GeSi₅ (#21), +3% equibiaxial strain in (001)
functional: GFN1-xTB (tight binding)
remark: doubtful: the gap is so narrow that the bands may be inverted
average electron effective mass: 0.39 mₑ

Rb₂GeClBr₃ (#71)
functional: DFT-r2SCAN
ΔHf: -1.56 eV per atom

Ru3CoAl4 (Cmmm)
functional: DFT-PBEsol
electronic density of states near the Fermi level (within about 0.2 eV): 0.707 states/eV per atom

La₄PtSe₃ (#65), uniaxially strained by -1% along [010]
functional: vdW-DF
electronic density of states near the Fermi level (within about 0.2 eV): 0.768 states/eV per atom

SrYMg₄Pt₂ (#38), uniaxially strained by -2% along [100]
functional: HSE03
electronic density of states near the Fermi level (within about 0.2 eV): 0.506 states/eV per atom

RuCrSb₂ (#26)
functional: DFT-PBEsol
total magnetic moment per atom: 0.72 μB/atom

CaMnO₂ (#59), pressurized to 2 GPa
functional: DFT-r2SCAN
maximum local spin moment: 4.382 μ_B

Pb3P2O8 (C2/m)
functional: TM
remark: doubtful: it includes the strain energy of another functional's geometry
ΔHf: -1.99 eV per atom
measured: Pb3P2O8 (C2/c): formation enthalpy -620.3 kcal/mol (single crystal, 298 K)

Sc3Sb2Bi (P63/mmc)
functional: DFT-HSE06
electronic density of states near the Fermi level (within about 0.4 eV): 0.156 states/eV per atom

Ti₂ZrMoS₈ (#10), uniaxially strained by -1.5% along [100]
functional: rVV10
maximum first-shell S–neighbour separation r_max: 2.541 angstrom
average strain perpendicular to the loading direction: 0.337 %

MgCdBe₂Se₄ (#156)
functional: DFT-PBEsol
bulk modulus K: 59 GPa

Ti₂PSb (#194), uniaxially strained by +1% along [112̄0]
functional: LAK
volume per atom: 18.6 Å3/atom

Ce2PdPt5Al4 (Cmmm), on the lattice of Ca2PdPt5Al4
functional: DFT-HSE06
total magnetic moment per atom: 0.17 μB/atom

La₄Cu₄O₄SSe₃ (#99)
functional: evGW0@PBEsol
computed min. direct gap: 2.712 eV

WMo2Si2C5 (P3m1)
functional: SevenNet-l3i5 (machine-learned potential)
volume per atom: 11.7 Å3/atom

Na₃BrI₂ (#9)
functional: MACE-MPA-0 (machine-learned potential)
total energy with respect to the Imm2-ordered phase: -0.566 meV per atom

Hf₃TaSiGe (#5)
functional: HSE03+SOC
electronic density of states near the Fermi level (within about 0.4 eV): 0.356 states/eV per atom

Sr₂Fe₂O₅ (#57)
functional: SOGGA11
computed band gap Eg: 0.00 eV
measured: Sr2Fe2O5 (Ima2): band gap 2.0 eV (film, optical transmission edge)

WTiMo₂S₈ (#44), uniaxially strained by +0.8% along [001]
functional: r²SCAN+D3(BJ)
a-axis lattice constant: 3.188 angstrom
cell parameter along the b axis: 24.34 angstrom
cell parameter along the c axis: 5.625 angstrom
ρ: 5.174 g/cm³
mean distance to the closest neighbouring atom: 2.400 angstrom
minimum first-shell distance around Mo: 2.405 angstrom

Ba3Mg4Zn2Sb6 (P31m)
functional: DFT-HSE06
computed band gap Eg: 1.17 eV

CsBrI₆ (#166)
functional: DFT-HSE06
computed min. direct gap: 1.908 eV
median ħω of optical transitions: 3.877 eV

Ta₃WO₆ (#146)
functional: DFT-HSE06
computed band gap Eg: 0.00 eV

Ti3AlTe6 (R-3)
functional: DFT-r2SCAN
ΔHf: -0.69 eV per atom

AgZn₅ (#216)
functional: PBEsol+D3(BJ)
remark: doubtful: it includes the strain energy of another functional's geometry
ΔHf: 0.04 eV per atom

TaNb₉ (#123), +2% (001) biaxial strain, out-of-plane dimension fixed
functional: DFT-r2SCAN
remark: doubtful
strain energy per atom: 15.41 meV per atom

C₁₂H₁₂S₄ (#14), pressurized to 2 GPa
functional: r²SCAN+D3(BJ)
direction-averaged hole mass mh (harmonic mean): 0.703 mₑ

KO (Cmce)
functional: DFT-PBEsol
direction-averaged hole mass mh (harmonic mean): 3.760 mₑ

Cd3Be2Se4Te (Imm2)
functional: DFT-r2SCAN
volume per atom: 24.5 Å3/atom

Ti₂Pt₂Se₇Te (#156), in the Zr₂Pt₂Se₇Te lattice
functional: MS0
computed band gap Eg: 0.00 eV

Y₄SnBiS₂ (#10)
functional: DFT-PBEsol
ΔHf: -1.44 eV per atom

LiScSe2 (P3m1)
functional: DFT-r2SCAN
frequency of the lowest Γ-point optical mode (negative values denote imaginary frequencies): 110.0 cm⁻¹

RuCuAl4 (C2/m), +1.5% uniaxial strain along [100]
functional: DFT-PBEsol
volume per atom: 13.9 Å3/atom